ZrSiO4 (space group Cmmm, No. 65) by r2SCAN -> directionally averaged hole effective mass (harmonic mean) 1.711 m_e
MgZnO2 (space group P3m1), -2.25% uniaxial strain along [11-20] by PBE -> directionally averaged hole effective mass (harmonic mean) 0.876 m_e, elastic strain energy 2.550 meV atom⁻¹, σ (uniaxial, tension positive) -2.884 GPa
ordered Hf0.5Ti0.5I4 (space group P2, No. 3) by mBJ -> directionally averaged hole effective mass (harmonic mean) 0.746 m_e
ordered AlP0.5As0.5 (space group C2, No. 5) by PBEsol -> directionally averaged hole effective mass (harmonic mean) 0.277 m_e
3C-SiC (space group F-43m), -1.5% uniaxial strain along [001], other dimensions held by SCAN -> directionally averaged hole effective mass (harmonic mean) 0.479 m_e, elastic strain energy 3.133 meV atom⁻¹, σ (uniaxial, tension positive) -6.248 GPa [lab value: unstrained SiC (3C, F-43m): hole mass = 0.45 m_e]
ordered Mg0.4Zn0.6O (space group R3m, No. 160), -1% uniaxial strain parallel to [0001] by mBJ -> directionally averaged hole effective mass (harmonic mean) 1.410 m_e
HgZnSn2O6 (space group R3, No. 146), under biaxial strain of +2.4% in the (0001) plane by optB88-vdW (remark: doubtful: the gap is so narrow that the bands may be inverted) -> directionally averaged hole effective mass (harmonic mean) 3.350 m_e
PbCdTe2 (space group P3m1), at 1 GPa by mBJ -> directionally averaged hole effective mass (harmonic mean) 0.458 m_e
AlNbO4 (space group P-4m2, No. 115) by optB88-vdW (remark: doubtful) -> directionally averaged hole effective mass (harmonic mean) 1.053 m_e
Cu2InAlO4 (space group P-6m2) by PBE+D3 (remark: doubtful: the differences between the cells may be largely numerical noise or rounding) -> directionally averaged hole effective mass (harmonic mean) 2.027 m_e
cubic CsPbBr3 (space group Pm-3m), +1.5% biaxial strain in the (001) plane by PBE -> directionally averaged hole effective mass (harmonic mean) 0.189 m_e, mean in-plane stress (negative in compression) 0.646 GPa [lab value: unstrained CsPbBr3 (Pnma): hole mass = 0.24 m_e (single crystal, angle-resolved photoelectron spectroscopy)]
orthorhombic ZnSnN2 (space group Pna21, No. 33) by rev-vdW-DF2 (remark: doubtful: the gap is so narrow that the bands may be inverted) -> directionally averaged hole effective mass (harmonic mean) 0.107 m_e
WMoO6, sheet, +1.5% uniaxial strain along a shortest lattice vector, other dimensions held by revTPSS -> directionally averaged hole effective mass (harmonic mean) 1.175 m_e
ordered ZnTe0.75S0.25 (space group Cm, No. 8) by r2SCAN -> directionally averaged hole effective mass (harmonic mean) 0.289 m_e
BaCuTeF (space group P4/nmm, No. 129) by PBEsol -> directionally averaged hole effective mass (harmonic mean) 0.474 m_e
tetragonal perovskite PbTiO3, at 4 gigapascals by r2SCAN -> directionally averaged hole effective mass (harmonic mean) 0.482 m_e
rock-salt AlN, at 1.5 gigapascals by PBE -> directionally averaged hole effective mass (harmonic mean) 0.646 m_e
MgAl2SiO6 (space group P-3m1, No. 164) by LDA (VWN) -> directionally averaged hole effective mass (harmonic mean) 1.260 m_e
Pb2ZrTiO6 (space group Pmm2, No. 25), under biaxial strain of -1.2% in the (010) plane by PBE (remark: doubtful) -> directionally averaged hole effective mass (harmonic mean) 0.575 m_e
Pb2ZrGeN4 (space group Cm, No. 8), at 15 gigapascals by PBEsol -> directionally averaged hole effective mass (harmonic mean) 0.617 m_e
CsRbSn2Cl6 (space group P4/mmm, No. 123) by PBEsol -> directionally averaged hole effective mass (harmonic mean) 0.060 m_e
ordered Sn0.5Ge0.5Se (space group Pmc21, No. 26), under biaxial strain of -0.5% in the (001) plane by LDA -> directionally averaged hole effective mass (harmonic mean) 0.278 m_e, elastic strain energy 0.362 meV atom⁻¹, mean in-plane stress (negative in compression) -0.493 GPa
Cd3In2GeO8 (space group Cm, No. 8) by PBEsol (remark: doubtful: the gap is so narrow that the bands may be inverted) -> directionally averaged hole effective mass (harmonic mean) 4.073 m_e
Sc2GaN3 (space group P-3m1, No. 164), under biaxial strain of +2.4% in the (0001) plane by LAK -> directionally averaged hole effective mass (harmonic mean) 0.651 m_e, elastic strain energy 19.41 meV atom⁻¹, mean in-plane stress (negative in compression) 11.54 GPa